As measured, CaMoO4 (I41/a) has a highest zone-centre phonon of 880 cm⁻¹ (scheelite, powder, Raman). PET-OMAD-S (machine-learned potential) gives scheelite-type CaMoO₄ (remark: without LO-TO splitting) a highest Γ-point phonon frequency of 862 cm-1. PET-OMAD-S (machine-learned potential) gives Na2CsNbO4 (I-42m) (-2% biaxial strain in the (001) plane) (remark: without LO-TO splitting) a highest Γ-point phonon frequency of 792 cm-1. PET-OMat-S (machine-learned potential) gives VPd₅ (Cmmm) (remark: without LO-TO splitting) a highest Γ-point phonon frequency of 214 cm-1. PET-OMat-S (machine-learned potential) gives KAg₃ZrSe₄ (P-43m) (ε_[110] = +0.8%, uniaxial) (remark: without LO-TO splitting) a highest Γ-point phonon frequency of 273 cm-1. PET-OMat-S (machine-learned potential) predicts that LaPdZn₂Al (Imm2) (remark: without LO-TO splitting) has a highest Γ-point phonon frequency of 250 cm-1. r2SCAN predicts that NaRb2TlCl6 (R-3) (remark: without LO-TO splitting) has a highest Γ-point phonon frequency of 270 cm-1. r2SCAN gives InGa2AlAs4 (P-42m) (remark: without LO-TO splitting) a highest Γ-point phonon frequency of 351 cm-1. PET-OMAD-S (machine-learned potential) predicts that LaAgSn (F-43m) (remark: without LO-TO splitting) has a highest Γ-point phonon frequency of 134 cm-1.